DFT results

Within GLLB-SC, a 2D sheet of ordered ReSe1.5S0.5 (in-plane strain: +1.5%, biaxial) is found to have a theoretical energy gap of 1.97 eV. Within SevenNet-l3i5 (machine-learned potential), RuNiAl2 [P4mm] (+0.5% uniaxial strain along [001]) is found to have a strain energy of 0.154 meV/atom and an axial stress under uniaxial loading (tensile positive) of 0.750 GPa. Within DFT-PBE, L12 Pt3In is found to have a lattice parameter along the a axis of 4.049 Å, a ρ of 17.52 g/cm^3 and an average nearest-neighbor distance ⟨dNN⟩ of 2.863 Å. When it is measured, a = 3.992 Å (L1_2) and the density is 18.33 g/cm³ (yixunite, given as specific gravity). Within DFT-r2SCAN, wurtzite BP [P63mc] (-0.5% biaxial strain in the (0001) plane) is found to have a lattice parameter along the a axis of 3.172 Å, a c-axis length of 5.292 Å, a ρ of 3.010 g/cm^3, an average nearest-neighbor distance ⟨dNN⟩ of 1.949 Å, a minimum first-shell distance around P of 1.949 Å and a longest P bond length in the first coordination shell of 1.978 Å. Experimentally, unstrained BP (cubic, F-43m) has a density of 2.9 g/cm³ (298 K). Within PBE+D3(BJ), ordered In0.75Ga0.25Te0.5Se0.5 [P3m1] (uniaxial strain ε = -0.5% along [1-100]) is found to have a ⟨ε⊥⟩ of 0.123 %. Within DFT-PBE, 6H-carborundum [P6_3mc] (P63mc before relaxation) is found to have a structural energy difference relative to the R3m form of -0.77 meV/atom. Within DFT-PBE, t-platinum dibismuthide is found to have an atomic volume of 27.2 Å3/atom. When PtBi2 (Pa-3) is measured, the volume is 25.08 Å³/atom (diffraction). GaAlBAs3 [P3m1] was studied in DFT-PBE, where its shear modulus (VRH average) equals 48.54 GPa, its Hill Young's modulus EH equals 119.8 GPa, its elastic stiffness constant C11 equals 135.7 GPa, its elastic stiffness constant C12 equals 40.14 GPa and its elastic stiffness constant C13 equals 36.24 GPa. Within mBJ, ScCu2AlO4 [C2/m] is found to have a theoretical minimum vertical band gap of 2.238 eV. CuGa5Se8 [P-42m] was studied in PBE0, where its theoretical minimum vertical band gap equals 2.295 eV. indium(III) phosphide (InP) [R-3m] was studied in DFT-PBE, where its directional harmonic mean hole mass ⟨1/mh*⟩⁻¹ equals 0.105 mₑ. In experiments on InP (F-43m), the hole mass is 0.4 m_e (averaged). Within CHGNet 0.3.0 (machine-learned potential), PdCd3 [Pm-3m] is found to have a longitudinal acoustic velocity (polycrystalline average) of 3.224 km s⁻¹, a transverse sound velocity vt of the polycrystalline aggregate of 1.084 km s⁻¹ and a θD from elastic constants of 136.9 K. InTlSe2 [I4/mcm] was studied in PET-OMAD-S (machine-learned potential), where its atomic volume equals 26.0 Å3/atom. In experiments on it, the volume is 27.90 Å³/atom (diffraction). rutile MnF2 [P42/mnm] was studied in DFT-PBEsol, where its atomic volume equals 13.2 Å3/atom. In the lab, MnF2 (P42/mnm) shows a volume of 13.10 Å³/atom (diffraction). Within r2SCAN+rVV10, ordered InP0.75As0.25 [Amm2] is found to have a me* of 0.07 mₑ. Within rev-vdW-DF2, ordered Sn0.5Ge0.5O [Pmn2_1] is found to have a ρ of 5.110 g/cm^3, an average nearest-neighbor distance ⟨dNN⟩ of 2.020 Å, a lattice parameter along the a axis of 3.237 Å, a cell length b of 9.866 Å, a c-axis length of 4.546 Å and a mean O-site bond distance (CN = 3) of 2.057 Å. Within rVV10, SnSSe [P21/m] (+1.6% biaxial strain in the (100) plane) is found to have a theoretical minimum vertical band gap of 0.412 eV. Within PBE0@PBE, ordered ZnS0.5Se0.5 [P-4m2] (uniaxial strain ε = -1.2% along [001]) is found to have a theoretical energy gap of 3.29 eV. Within PET-OMat-S (machine-learned potential), Li2MnFeO4 [I-4m2] is found to have an atomic volume of 9.3 Å3/atom. A 2D sheet of ordered In0.75Ga0.25Te was studied in DFT-HSE06, where its conduction band minimum below the vacuum level equals 3.88 eV. HfSSe [P3m1] (+0.75% uniaxial strain along [1-100]) was studied in rev-vdW-DF2 (remark: without LO-TO splitting), where its top zone-centre optical mode equals 300 cm-1. ZrGe2SiO8 [C2] (+1.5% biaxial strain in the (001) plane) was studied in HSE06@PBE, where its theoretical minimum vertical band gap equals 6.304 eV. ZrNi4As2 [P42/mnm] (-1% biaxial strain in the (001) plane) was studied in DFT-PBEsol, where its lattice parameter along the a axis equals 6.922 Å, its c-axis length equals 3.756 Å, its ρ equals 8.781 g/cm^3, its average nearest-neighbor distance ⟨dNN⟩ equals 2.385 Å, its minimum first-shell distance around Zr equals 2.771 Å and its longest Zr bond length in the first coordination shell equals 3.112 Å. rock-salt lead(II) selenide [Fm-3m] (uniaxial strain ε = -3% along [111]) was studied in DFT-PBE, where its atomic volume equals 29.8 Å3/atom. In experiments on unstrained PbSe (Fm-3m), the volume is 28.67 Å³/atom (298 K, diffraction). α-titanium was studied in LDA (VWN), where its density of states within about 0.2 eV of the Fermi energy equals 1.101 states/eV per atom, its ⟨vF⟩ equals 2.677 10⁵ m/s, its orientationally averaged unscreened plasma frequency equals 3.959 eV, its in-plane Drude plasma frequency equals 3.931 eV, its Drude ħω_p (c-axis component) equals 4.016 eV and its (ρλ)_avg over directions equals 11.25 10⁻¹⁶ Ω m². Measurements on it find a plasma energy of 2.52 eV (Drude fit by eye to infrared optical constants). CaTiO2Te [P3m1] ([0001], [1-100] shear strain component = +4.5%) was studied in DFT-PBE, where its density of states within about 0.2 eV of the Fermi energy equals 0.237 states/eV per atom, its strain energy equals 4.178 meV/atom and its shear stress τ equals 1.687 GPa. niobium(IV) selenide (NbSe2) [Pa-3] (under 3 GPa pressure) was studied in DFT-PBEsol, where its density of states within about 0.4 eV of the Fermi energy equals 1.034 states/eV per atom. Within WC, MoReS2Te2 [Imm2] ((001)-plane biaxial strain: +2.4%, cell clamped out of plane) is found to have a density of states within about 0.4 eV of the Fermi energy of 0.452 states/eV per atom. ordered IrPdGe0.5Si0.5 [P3m1] (+1% equibiaxial strain in (10-10)) was studied in DFT-PBE, where its theoretical energy gap equals 0.00 eV. Ca3Fe2O6 [I4/mmm] (lattice parameters set to Sr3Fe2O6 values) was studied in DFT (LDA), where its spin polarisation near the Fermi level equals -50.89 % and its largest local spin magnetic moment μ_spin equals 2.842 μB. Within rSCAN, Pb3Nb2SnO9 [Pm] is found to have an atomic volume of 15.5 Å3/atom. Within DFT-PBE, GaAl4Sb5 [R3m] (+0.75% biaxial strain in the (0001) plane) is found to have a strain along the (0001) plane normal of -0.369 %.